First-principles data

[PBEsol] ordered Ge0.25Si0.75O2 (P3): volume = 16.3 Å³ per atom
[SevenNet-l3i5 (machine-learned potential)] Mg5 O7 Zn2 (I4/mmm), +1.2% [001] uniaxial strain: volume = 9.9 Å³ per atom
[MACE-MPA-0 (machine-learned potential)] ordered SrZr0.5Ti0.5O3 (P4/mmm): volume = 13.5 Å³ per atom
[PBE] Zr2NbCN2 (P-3m1): volume = 12.0 Å³ per atom
[GFN1-xTB (tight binding)] 2H-tungsten diselenide, under biaxial strain of +2% in the (0001) plane: volume = 19.5 Å³ per atom; vs measured: unstrained WSe2 (P63/mmc): volume = 20.15 Å³/atom (diffraction)
[PET-OMat-S+D3(BJ) (machine-learned potential)] rock salt barium selenide (Fm-3m), at 2 GPa: volume = 34.4 Å³ per atom; vs measured: BaSe (Fm-3m) at ambient pressure: volume = 35.94 Å³/atom (diffraction)
[SevenNet-0 (machine-learned potential)] B2 Fe1 Ni1 (Pmn2_1), under biaxial strain of +1% in the (001) plane: volume = 8.1 Å³ per atom
[GFN1-xTB (tight binding)] Mo3 S5 Se3 Ta1 (Pm), -1.5% [001] uniaxial strain: volume = 17.9 Å³ per atom
[SevenNet-l3i5+D3(BJ) (machine-learned potential)] ordered Ga0.5Al0.5N (Cm), under biaxial strain of -2% in the (001) plane: volume = 10.7 Å³ per atom
[PBE] Co1 Pd1 (P3m1), ferromagnetic: volume = 13.4 Å³ per atom
[PBEsol] ordered Nb4NiSn0.5Si0.5 (P422), under biaxial strain of +1.5% in the (110) plane: volume = 16.7 Å³ per atom
[PET-OMat-S (machine-learned potential)] Ge2 Ni3 Pt5 Si6 (Pm): volume = 14.5 Å³ per atom
[r2SCAN] La1 S8 Sc1 Ta2 (Cm): volume = 24.2 Å³ per atom
[PBE] Cu5 Ir1 (R-3m): volume = 13.3 Å³ per atom
[r2SCAN] Bi1 P1 Ru4 (P4mm): volume = 16.0 Å³ per atom
[PET-OMat-S (machine-learned potential)] 2H-CuScO2 (P63/mmc), -2% biaxial strain in the (0001) plane: volume = 12.7 Å³ per atom; vs measured: unstrained CuScO2 (P63/mmc): volume = 12.77 Å³/atom (50 K, diffraction)
[PBE] Ag1 Al2 Na1 S4 (C2/m), at 1 GPa: volume = 17.9 Å³ per atom
[SevenNet-l3i5 (machine-learned potential)] AuCdSn2 (P-6m2), -1.2% uniaxial strain along [11-20]: volume = 25.6 Å³ per atom
[PET-OMat-S (machine-learned potential)] N2 V1 W1 (Pmm2), -2.4% [001] uniaxial strain: volume = 9.4 Å³ per atom
[PBEsol] CoNb3S6 (P6322): volume = 16.0 Å³ per atom
[Stillinger-Weber (force field)] Cd2SSe (P3m1): volume = 26.2 Å³ per atom
[WC] cubic tungstic oxide, +1.6% [001] uniaxial strain: volume = 14.0 Å³ per atom; vs measured: unstrained WO3 (P21/c): volume = 13.24 Å³/atom (diffraction)
[r2SCAN] Pd1 S2 Sn1 Te2 (P2/m): volume = 25.0 Å³ per atom
[PBEsol] S2 Se1 Sn3 (I4/mmm): volume = 24.5 Å³ per atom